We ran DFT (LDA) on an iodine atom occupying a sulfur lattice site (site 4 of 6) in a sheet of Sb3AsS6 (1 in 18) (remark: doubtful: it includes the strain energy of another functional's geometry) and found that its substitution energy is 0.39 eV.

When a phosphorus atom occupying a selenium lattice site in TaMo3S7Se (#156) (1 in 4) is calculated with BEEF-vdW (remark: doubtful: it includes the strain energy of another functional's geometry), the substitution energy is 1.25 eV.

We ran DFT-r2SCAN on RbTlLiMnH6 (P3m1) and found that its density is 4.304 g/cm³, its mean distance to the nearest neighbour is 1.920 Å, its lattice constant a is 5.704 Å, its lattice constant c is 4.900 Å, its mean distance from Tl to its 9 nearest neighbours is 2.817 Å and its mean distance from Rb to its 9 nearest neighbours is 2.973 Å.

We ran DFT-r2SCAN on Pd8AgGa2(110) (#12) (11.4 Å film) and found that its mean distance to the nearest neighbour is 2.540 Å, its distance between the film's outermost nuclei is 10.95 Å and its shortest distance between two atoms is 2.454 Å.

We ran r2SCAN+SOC on a titanium atom occupying a zirconium lattice site (8-fold site) in Zr5Ir3 (#193) (1 in 20) and found that its density of states within about 0.4 eV of the Fermi level is 0.828 states/eV per atom.

We ran PBE0-1/3 on a neutral native cadmium interstitial in La3CdAlS7 (#173) (24-atom cell) and found that its computed gap between filled and empty levels is 2.189 eV.

We ran DFT-HSE06 on a neutral Ti-on-Al antisite in Ti2AlC (R-3m) (28-atom cell) and found that its density of states within about 0.4 eV of the Fermi level is 0.430 states/eV per atom.

When a silver atom occupying a bismuth lattice site in Zr6RhBi2 (#189) (1 in 6) is calculated with DFT-r2SCAN, the substitution energy is 1.74 eV.

We ran HSE12s on VSn2(100) (#140) (10.0 Å film) (remark: doubtful: it includes the strain energy of another functional's geometry) and found that its surface energy is 1.56 J/m2.

When Li3CuCl4(11-20) (#160) (7.6 Å film) is calculated with PBEsol+U (remark: doubtful: it includes the strain energy of another functional's geometry), the surface energy is 0.21 J/m2.

When a scandium atom occupying a silver lattice site in delafossite AgInO2 (1 in 7) is calculated with WC, the computed widest gap near the Fermi level is 0.342 eV and the computed gap between filled and empty levels is 0.056 eV. Experiment gives AgInO2 (R-3m) an optical gap of 2.1 eV (from a Tauc plot, at an unstated temperature, by diffuse reflectance, on a powder).

When Nb2CN (Cmc21) is calculated with SevenNet-0 (machine-learned potential), the energy of formation is -0.56 eV/atom.